| Formula | Symmetry | System | Theory | Volume [Å^3/atom] | lab value |
|---|---|---|---|---|---|
| HgCrF6 | R-3, no. 148 | - | GGA-PBEsol | 13.5 | volume 13.54 Å³/atom (diffraction) |
| Cu3Bi | I4/mmm, no. 139 | - | HSE06 hybrid DFT | 16.2 | - |
| Pb5ZnSe6 | C2/m, no. 12 | +3% uniaxial strain along [001] | PET-OMAD-S (machine-learned potential) | 27.2 | - |
| NbMo2SiC4 | P3m1, no. 156 | P3m1 order with 30% unlike pairs | r2SCAN meta-GGA | 12.6 | - |
| CaCdO2 | P4/nmm, no. 129 | - | r2SCAN meta-GGA | 13.4 | - |
| Ba2Ag4CuGe3 | P-4m2, no. 115 | +1% biaxial strain in the (001) plane | GGA-PBEsol | 22.1 | - |
| Sc5Sb4Se | I4/m, no. 87 | +0.75% uniaxial strain along [100] | PET-OMAD-S (machine-learned potential) | 23.6 | - |
| Ag4Co3IrTe8 | R-3m, no. 166 | - | HSE06 hybrid DFT | 25.8 | - |